Simulation summary

BaAg2GaSn (No. 129)
functional: HSEsol
density of states within about 0.4 eV of the Fermi level: 0.403 states/eV per atom

K2LaO6At (No. 225), (110) surface, 6.1 Å thick film
functional: TASK
electron affinity: 3.70 eV

MgZn5S5Se (No. 156), neutral S-site vacancy (site 3 of 5), 36-atom supercell, elemental reference states
functional: r2SCAN+D3(BJ)-ATM
formation energy: 4.46 eV

Y2Ni3Cu (No. 194)
functional: PET-OMat-S (machine-learned potential)
remark: without LO-TO splitting
highest zone-center phonon: 235 cm-1

YHg3 (No. 194)
functional: DFT-PBEsol
calculated band gap: 0.00 eV
experimental value: band gap 0 eV (a metal, no gap)

Ti2Mo2S5Se3 (No. 156), neutral Se-site vacancy (site 1 of 3), calculated in a cell of 36 atoms
functional: r2SCAN+D3(BJ)
density of states within about 0.4 eV of the Fermi level: 0.313 states/eV per atom

ScHfRuCo (No. 216), (110) surface, 8.9 Å thick film
functional: HISS+SOC
work function: 4.10 eV

CdI2-type HfTe2, 2D slab, 3L
functional: DFT (LDA)
remark: doubtful
work function: 5.03 eV

MnPdCu4 (No. 216), Re replacing Mn, 1 of 4 replaced
functional: vdW-DF-cx
density of states within about 0.4 eV of the Fermi level: 0.497 states/eV per atom
spin polarisation near the Fermi level: -15.91 %
net spin moment of the cell: 12.98 μB
largest spin moment on one atom: 4.026 μB

Sc4IrCoNi2 (No. 166), (11-20) surface, 11.1 Å thick film
functional: BLYP
work function: 2.97 eV

Cd3Zn2S3Te2 (Cm), Ga substituting for Cd (site 3 of 3), 1 in 9
functional: hybrid DFT (HSE06)
remark: doubtful
net spin moment of the cell: 0.500 μB
largest spin moment on one atom: 0.155 μB

MgAuSb (No. 119), neutral Au-site vacancy, (001) biaxial strain ε = -2%, 24-atom cell, relative to the pure elements
functional: hybrid DFT (HSE06)
remark: doubtful: it includes the strain energy of another functional's geometry
formation energy: 0.63 eV

Ru3CuAl6 (Amm2), neutral Al vacancy (site 2 of 6), 30-atom cell
functional: DFT-PBEsol
density of states within about 0.4 eV of the Fermi level: 0.366 states/eV per atom

In3AlAs2Sb2 (No. 25), neutral As-site vacancy (next to 2 Al and 2 In), 32-atom supercell, elemental reference states
functional: PET-OMat-S (machine-learned potential)
formation energy: 2.68 eV

TaNO (No. 12), Bi replacing Ta (next to 4 N and 2 O), 1 of 16 replaced
functional: r2SCANh
calculated widest gap near the Fermi level: 2.372 eV
calculated gap between filled and empty levels: 2.372 eV
experimental value: undoped TaNO (C2/m): optical gap 2.15 eV (roughly, at an unstated temperature)

cubic Mg2Ge, Hf replacing Mg, 1 of 16 replaced
functional: DFT-PBEsol
substitution energy: 0.78 eV

Y2PdAu3Al4 (No. 115), Pt replacing Pd, 1 of 4 replaced
functional: DFT (LDA)
remark: doubtful: it includes the strain energy of another functional's geometry
substitution energy: -0.37 eV

HfZr5GaSb2 (No. 38)
functional: BEEF-vdW
volume: 22.0 Å³/atom

CsRbLi2Cd2Te4 (No. 21)
functional: DFT-PBEsol
electron effective mass: 0.16 m_e

NbTe3, Zr replacing Nb in a sheet, 1 of 8 replaced
functional: PET-OMat-S (machine-learned potential)
substitution energy: -0.84 eV

V3Mo4 (No. 148), W replacing Mo (next to 2 Mo and 6 V), 1 of 16 replaced
functional: hybrid DFT (HSE06)
substitution energy: 0.07 eV

BaRhPd2Ga4 (No. 166)
functional: DFT (r2SCAN)
lattice constant a: 4.263 Å
lattice constant c: 29.48 Å
density: 7.859 g/cm³
mean distance to the nearest neighbour: 2.699 Å
shortest distance between two atoms: 2.597 Å

SrIn2SnO6 (R3), Rb substituting for Sr, 1 in 4
functional: DFT (r2SCAN)
calculated widest gap near the Fermi level: 1.683 eV
calculated gap between filled and empty levels: 0.000 eV

Ti2Ni2Ga (P4/mbm)
functional: MACE-MPA-0 (machine-learned potential)
lowest optical phonon at the zone centre (negative if imaginary): 101.5 cm⁻¹

Au5Zn4Al (No. 123), Ag replacing Zn (next to 1 Al, 8 Au and 5 Zn), 1 of 16 replaced
functional: DFT (r2SCAN)
remark: doubtful: the k-mesh, or the interpolation on it, may be too coarse
lattice constant a: 3.225 Å
lattice constant c: 15.18 Å

Si4C3Sn (No. 8)
functional: DFT-PBEsol
density of states within about 0.4 eV of the Fermi level: 0.138 states/eV per atom

WTi2S6 (No. 162)
functional: OFR2
magnetic moment: 0.20 μB/atom

TeAsI (P21/m)
functional: MACE-MPA-0+D3(BJ) (machine-learned potential)
formation energy: -0.29 eV/atom

RbZn2BO3Br2 (R32), Se substituting for Br, 1 in 8
functional: DFT-PBEsol
substitution energy: 2.81 eV

La2CoNiO5 (P-1)
functional: N12
calculated band gap: 0.00 eV

Nb3VN4 (P3m1), (11-20) surface, 4.7 Å film
functional: r2SCAN+SOC
remark: doubtful: it includes the strain energy of another functional's geometry
surface energy: 1.38 J/m2

MgCoAs (No. 62), (110) surface, 5.0 Å thick film
functional: MACE-MPA-0 (machine-learned potential)
surface energy: 1.10 J/m2